Calculated properties

[DFT-LDA] chalcopyrite CuAlSe2 in I-42d, +0.75% uniaxial strain along [110]: cell volume per atom = 20.9 Å3/atom; vs measured: unstrained CuAlSe2 (I-42d): volume = 21.54 Å³/atom (diffraction)
[MACE-MPA-0 (machine-learned potential)] Ti2SnO6 in P-31m: cell volume per atom = 11.2 Å3/atom
[HSE06 hybrid DFT] AlVO4 in P2/c: cell volume per atom = 9.0 Å3/atom
[r²SCAN+D3(BJ)] barium diazenide in I4/mmm: cell volume per atom = 18.2 Å3/atom; vs measured: BaN2 (C2/c): volume = 18.39 Å³/atom (295 K, diffraction)
[HISS] ordered BeMg₀.₅Cd₀.₅Se₂ in I-4: cell volume per atom = 21.5 Å3/atom
[r2SCAN meta-GGA] ordered MgS₀.₂₅Te₀.₇₅ in R3m: cell volume per atom = 30.8 Å3/atom
[LAK] elemental silicon in P-62m: cell volume per atom = 13.6 Å3/atom; vs measured: Si (Fd-3m): volume = 20.02 Å³/atom (298 K, diffraction)
[DFT (PBEsol)] Zr3ZnN in Pm-3m: cell volume per atom = 17.0 Å3/atom
[r²SCAN+D3(BJ)] alpha-Bi₂SeO₅ in Aem2, +1.6% equibiaxial strain in (100): cell volume per atom = 16.1 Å3/atom; vs measured: unstrained Bi2SeO5 (Aem2): volume = 15.91 Å³/atom (293 K, diffraction)
[PBEsol+D3(BJ)] Br2 F1 La1 in P6₃/mmc, uniaxial strain ε = +0.75% along [11-20] (remark: doubtful: it relaxed to a cell whose proportions differ from the given one's by over 8%): cell volume per atom = 24.4 Å3/atom
[PET-OMAD-S (machine-learned potential)] Ga2 Ge1 Mg1 in P4/mmm: cell volume per atom = 17.9 Å3/atom
[HSE06 hybrid DFT] Ag3 F1 O4 S1 in P-43m, P = 8 GPa: cell volume per atom = 13.0 Å3/atom
[PET-MAD-S 1.6 (machine-learned potential)] Al1 B1 P2 in P-4m2, P = 12 GPa: cell volume per atom = 14.4 Å3/atom
[DFT-LDA] CaGe2P2 in C2/m: cell volume per atom = 19.6 Å3/atom
[DFT (PBEsol)] Cl1 Lu1 O4 Sb2 in P4/mmm: cell volume per atom = 15.0 Å3/atom
[PET-MAD-S 1.6 (machine-learned potential)] ordered Sb₁.₅P₀.₅As₂Al in R3m: cell volume per atom = 29.8 Å3/atom
[MACE-MPA-0+D3(BJ) (machine-learned potential)] SrCuBi in P63/mmc: cell volume per atom = 26.4 Å3/atom
[GFN1-xTB (tight binding)] Nb1 S1 Se3 W1 in P3m1, +0.8% equibiaxial strain in (0001) (remark: doubtful: it relaxed to a cell whose proportions differ from the given one's by over 8%): cell volume per atom = 18.1 Å3/atom
[HSE06 hybrid DFT] In2 Mg1 Se6 Zn2 in P1, -1% equibiaxial strain in (100): cell volume per atom = 26.5 Å3/atom
[PET-OMAD-S (machine-learned potential)] Be1 Hg4 Se1 Te4 in R3m: cell volume per atom = 30.9 Å3/atom
[PET-OMAD-S (machine-learned potential)] Al1 La1 Mg1 Y1 in F-43m: cell volume per atom = 25.9 Å3/atom
[vdW-DF3-opt1] Ca3 Cd1 O4 in Pm-3m: cell volume per atom = 13.4 Å3/atom
[r²SCAN+D3(BJ)-ATM] Ga2 S1 Se2 in Cm, -3% equibiaxial strain in (100): cell volume per atom = 21.5 Å3/atom
[MS-B86bl] ordered Zr₃Sn₀.₅Si₀.₅ in Pm-3: cell volume per atom = 21.2 Å3/atom
[DFT-LDA] TlGaSe2 in Pmn21: cell volume per atom = 23.7 Å3/atom; vs measured: TlGaSe2 (I4/mcm): volume = 26.01 Å³/atom (diffraction)
[HSE06 hybrid DFT] ordered Zn₀.₅Cd₀.₅SnPAs in C2, uniaxial strain ε = +1% along [001]: cell volume per atom = 25.6 Å3/atom
[HSE06 hybrid DFT] Sc3CoPt2 in P4/mmm (remark: doubtful): cell volume per atom = 17.3 Å3/atom
[r²SCAN+SOC] Sb3 Se2 in R-3m: cell volume per atom = 28.5 Å3/atom
[r2SCAN meta-GGA] Ge2 Mg1 in R-3m: cell volume per atom = 20.6 Å3/atom
[HSE06 hybrid DFT] B2 Ba1 Rh3 in P6/mmm: cell volume per atom = 13.8 Å3/atom
[SevenNet-l3i5 (machine-learned potential)] Br1 Sb2 Sc1 Se4 in C2/m: cell volume per atom = 28.4 Å3/atom
[DFT (PBEsol)] Pb3Hf2SnO9 in P3m1: cell volume per atom = 14.1 Å3/atom